{"compound": "GaInN2", "space_group": "#166", "method": "PBE", "theoretical lowest direct bandgap [eV]": 0.718, "measured": "In0.5Ga0.5N (alloy, wurtzite, P63mc): band gap 1.75 eV (film, 295 K, optical absorption)"}
{"compound": "ZnLi2Ge", "space_group": "#216", "method": "PBEsol", "G_VRH [GPa]": 44.02, "VRH Young's modulus [GPa]": 104.1, "C11 [GPa]": 86.96, "C12 [GPa]": 38.56, "C44 [GPa]": 65.67, "Poisson's ratio (Voigt–Reuss–Hill average)": 0.183}
{"compound": "GaAlAs2", "space_group": "R-3m", "method": "PBE+D3(BJ)", "average volume per atom [Å^3/atom]": 18.6}
{"compound": "Al2PSb", "space_group": "P-4m2", "method": "PET-OMAD-S (machine-learned potential)", "E_f [eV per atom]": -0.28}
{"compound": "GeSSe", "space_group": "P3m1", "method": "PET-OMat-S+D3(BJ) (machine-learned potential)", "E_f [eV per atom]": -0.24}
{"compound": "lithium iodide", "space_group": "#225", "method": "PBEsol", "remark": "without LO-TO splitting", "highest phonon wavenumber at q = 0 (without LO–TO splitting) [cm⁻¹]": 161, "measured": "LiI (Fm-3m): highest zone-centre phonon 144 cm⁻¹ (film, far-infrared transmission)"}
{"compound": "AgMgPdSn", "space_group": "F-43m", "system": "on the lattice of LiMgPdSn", "method": "optB88-vdW", "theoretical E_gap [eV]": 0.00}
{"compound": "Ta2ZrC3", "space_group": "#71", "method": "PBEsol", "remark": "without LO-TO splitting", "highest phonon wavenumber at q = 0 (without LO–TO splitting) [cm⁻¹]": 642}
{"compound": "cubic gallium monophosphide", "method": "PBEsol", "remark": "without LO-TO splitting", "highest phonon wavenumber at q = 0 (without LO–TO splitting) [cm⁻¹]": 355, "measured": "highest zone-centre phonon 365 cm⁻¹ (zincblende, quoted experimental phonon frequency)"}
{"compound": "AlCuRh2", "space_group": "#123", "method": "PBEsol", "remark": "without LO-TO splitting", "highest phonon wavenumber at q = 0 (without LO–TO splitting) [cm⁻¹]": 319}
{"compound": "antifluorite sodium monosulfide", "system": "+1% biaxial strain in the (001) plane", "method": "MACE-MPA-0+D3(BJ) (machine-learned potential)", "average volume per atom [Å^3/atom]": 22.8, "measured": "unstrained Na2S (Fm-3m): volume 23.39 Å³/atom (diffraction)"}
{"compound": "calcium magnesium nitride", "space_group": "#164", "method": "PBEsol", "remark": "without LO-TO splitting", "highest phonon wavenumber at q = 0 (without LO–TO splitting) [cm⁻¹]": 496}
{"compound": "A15 Nb3Sn", "space_group": "Pm-3n", "system": "+1% biaxial strain in the (001) plane", "method": "LDA", "density of states within about 0.2 eV of the Fermi energy [states/eV per atom]": 1.344}
{"compound": "BN", "space_group": "P-6m2", "system": "-1.5% biaxial strain in the (0001) plane", "method": "r²SCAN", "theoretical lowest direct bandgap [eV]": 5.262, "measured": "BN (hexagonal (h-BN), P63/mmc): smallest direct gap 6.45 eV (film, doped, 300 K, photocurrent excitation spectroscopy)"}
{"compound": "AlScN2", "space_group": "#166", "method": "PBEsol", "cell parameter a [angstrom]": 3.033, "c lattice constant [angstrom]": 14.70, "crystal density [g/cm³]": 4.252, "mean distance to the closest neighbouring atom [angstrom]": 2.111}
{"compound": "Ru2GeSi", "space_group": "P4/mmm", "method": "LDA", "remark": "doubtful", "density of states within about 0.2 eV of the Fermi energy [states/eV per atom]": 0.152}